Calculated properties

* WCl3 (P-62m): HSE06+D3 max. atomic moment 1.41 μB, J_s 0.00 T, energy advantage of parallel spin alignment over the best alternative arrangement -87 meV per magnetic atom
* In₅As₃S₃ (Pmm2, #25): r2SCAN's bands fitted to HSE06's (with spin-orbit coupling) E_g of the adopted band structure in HSE06 with spin-orbit interaction 0.98 eV
* AlSiS (R3̄m, #166): HSE06 minimum vertical separation between the two lowest conduction bands near the CBM (HSE06, up to 5 eV) 0.32 eV, limited conduction-band DOS effective mass from HSE06 1.69 m0
* wurtzite zinc selenide (P6₃mc, #186): HSE06 enthalpy of formation -0.87 eV/atom [expt.: ZnSe (F-43m): formation enthalpy -163 kJ/mol]
* HgAl₂Si₃As₄ (C2, #5): G0W0 from r2SCAN (with r2SCAN's spin-orbit coupling added) theoretical smallest direct gap from G0W0 with spin-orbit coupling 2.14 eV, theoretical G₀W₀+SOC gap difference E_g(direct) − E_g(fundamental) 0.31 eV
* BaPd₅ (P6/mmm, #191): r2SCAN photon-energy span of the hyperbolic band 0.00 eV, CIELAB chroma 4, CIELAB L* 79, redness (a*) 4, CIELAB b* 0.0, lowest principal plasma energy 3.78 eV
* CaRh₂P₂ (I4/mmm, #139), spin-orbit: if heavy: linear response in r2SCAN electron-phonon coupling strength from r²SCAN with any correction for spin-orbit interaction 0.57
* Na₃Li₂SrNbNiAs₄ (P1, #1): r2SCAN+rVV10 compression modulus 46 GPa
* LiAg₂SbO₄ (P2/m, #10): HSE06 theoretical E_g^dir 1.95 eV, theoretical E_gap with SO coupling 1.72 eV, theoretical density 6.51 g/cm³, energy relative to competing phases 32 meV atom⁻¹
* ZnPdO₃ (P3̄1c, #163): G0W0 from r2SCAN, with spin-orbit coupling where it matters, at 300 K electron DOS effective mass (G0W0) 3.92 m0
* Cu₃FeRh₂O₆ (P3̄m1, #164), temperature: 300: Boltzmann equation in PET-OMat, on a structure that the potential relaxed and DFT didn't proportion of lattice thermal conductivity due to interband phonon tunnelling at 300 K (Boltzmann transport, machine-learned interatomic potential) 1.21 %, four-phonon scattering fraction for heat-carrying phonons at 300 K (BTE, MLIP) 12.8 %, mean free path above which phonons carry half of the heat at 300 K (Boltzmann transport, machine-learned potential) 74.4 nm, κ_lat (a axis, 300 K, MLIP-BTE) 26.30 W m-1 K-1, κ_L along b at 300 K (BTE, MLIP) 26.30 W m-1 K-1, lattice thermal conductivity along the c axis at 300 K (BTE, MLIP) 29.61 W m-1 K-1
* SrErNiH₅ (P2₁/m, #11): r2SCAN mean atomic volume 10.9 Å³ per atom
* HfZrN₂ (P4/mmm, #123): r2SCAN phonon-limited resistivity at 300 K along the most conductive direction (r2SCAN) 14.71 micro-ohm cm, resistivity anisotropy ρ_max/ρ_min (r2SCAN) 1.00, phonon contribution to the resistivity at 77 K (Ziman formula, r2SCAN meta-GGA) 1.73 micro-ohm cm, r2SCAN phonon-limited TCR at 300 K 0.411 % per K, τ_Drude (300 K, r2SCAN) 4.1 fs, r2SCAN plasma frequency 9.06 eV
* InGaTe₂ (R3m, #160), temperature: 300: derived from AMSET without the carriers' screening of phonons (r2SCAN's bands fitted to HSE06's, with spin-orbit coupling), and from the phonons' Boltzmann equation (r2SCAN+rVV10) n-type zT_max at 600 K with κ_lat extrapolated from 300 K 0.56
* lanthanum orthoantimonate (LaSbO₄) (P2₁/c, #14), wavelength: 213, thickness: 1200, diameter: 40, bias: 3, gap: HSE06, bands: semilocal: HSE06, with r2SCAN's spin-orbit correction theoretical bandgap of the photodiode absorber 4.17 eV
* delafossite AgTaN2 (R-3m): HSE06 static k value 134.9
* ZnBe₃Se₄ (P4̄m2, #115): DD-RSH-CAM with spin-orbit coupling theoretical E_gap 3.73 eV
* Hf₃VB₈ (P6/mmm, #191): LDA theoretical density 10.34 g/cm³, energy relative to competing phases 26 meV atom⁻¹, DOS at E_F 0.23 per eV per atom
* TiZnSb₂ (I4̄2d, #122): r2SCANh mean atomic volume 29.6 Å³ per atom
* Hf₃BSe₂ (P6₃/mmc, #194): r2SCAN+rVV10 theoretical density 11.12 g/cm³, energy relative to competing phases -8 meV atom⁻¹, cohesive energy E_c 6.59 eV/atom, DOS at E_F 0.25 per eV per atom
* Ge₃AsP₃ (Pnma, #62), (110) slab: r2SCAN surface energy per unit area 0.53 J/m²
* YInTe₄ (I4/mcm, #140), (001) slab: r2SCAN+rVV10 valence band maximum below the vacuum level 3.92 eV
* Y₂Cu₃Zn₈Al₆ (R3̄m, #166), (112̄0) slab: r2SCAN surface energy per unit area 1.22 J/m²
* scheelite-type lutetium orthovanadate: r2SCAN κ_L along the highest-κ direction at 300 K (r2SCAN, BTE) 6.73 W m-1 K-1
* RbGeSbO₅ (Pna2₁, #33): r2SCAN mean atomic volume 15.3 Å³ per atom [expt.: volume 15.07 Å³/atom (diffraction)]
* CaScHg₂ (Fm3̄m, #225): r2SCAN theoretical density 8.55 g/cm³, energy relative to competing phases 46 meV atom⁻¹, cohesive energy E_c 2.26 eV/atom, DOS at E_F 0.58 per eV per atom
* AgNiCoO₄ (P2₁, #4): HSEsol total magnetic moment per atom 0.00 Bohr magnetons per atom
* ScTi₄N₅ (R3̄m, #166): r2SCAN theoretical density 5.19 g/cm³, energy relative to competing phases 2 meV atom⁻¹, cohesive energy E_c 6.66 eV/atom, DOS at E_F 0.38 per eV per atom
* SmBi₃O₆ (R3, #146): full matrix elements in PBEsol, on HSE06's bands electron mobility μ_e (full matrix elements) 16 cm² V⁻¹ s⁻¹
* lithium vanadium disulfide (LiVS₂) (R3̄m, #166): r2SCAN+rVV10 with independent particles and HSE06's gap, at long wavelengths zero-frequency birefringence at the independent-particle level 1.105, index of refraction n(λ → ∞) at the independent-particle level 3.17
* Sc₂MoTc₃ (P6₃/mmc, #194): anisotropic Eliashberg theory in r2SCAN anisotropic Migdal–Eliashberg critical temperature T_c calculated with r²SCAN 5.4 K
* K₁₁In(PO₄)₄ (P1, #1): r2SCAN+rVV10 mean atomic volume 16.3 Å³ per atom